Computed values

Ba2CePtO6 (Fm-3m, #225) by DFT-r2SCAN => lattice constant a 8.437 Å; vs measured: a = 8.409 Å (diffraction)
MoVSe4 (P-6m2, #187), neutral antisite vanadium on the molybdenum sublattice, 24-atom simulation cell by r2SCAN+D3(BJ) => density of states within about 0.4 eV of the Fermi level 0.265 states/eV per atom, spin polarisation near the Fermi level -9.26 %, net spin moment of the cell 4.663 μB, largest spin moment on one atom 1.109 μB
Zr3Ti2NbN6 (P3m1, #156), carbon replacing nitrogen (site 3 of 6), 4.17% C substitution by PBEsol+DMFT => largest lasting moment of a d shell in the paramagnet 0.121 μB, largest instantaneous moment of a d shell 1.611 μB
ilmenite-type ZnSnO3 (R-3), As substituting for Zn, 1 in 8 by DFT-HSE06 (remark: doubtful: it includes the strain energy of another functional's geometry) => substitution energy 4.01 eV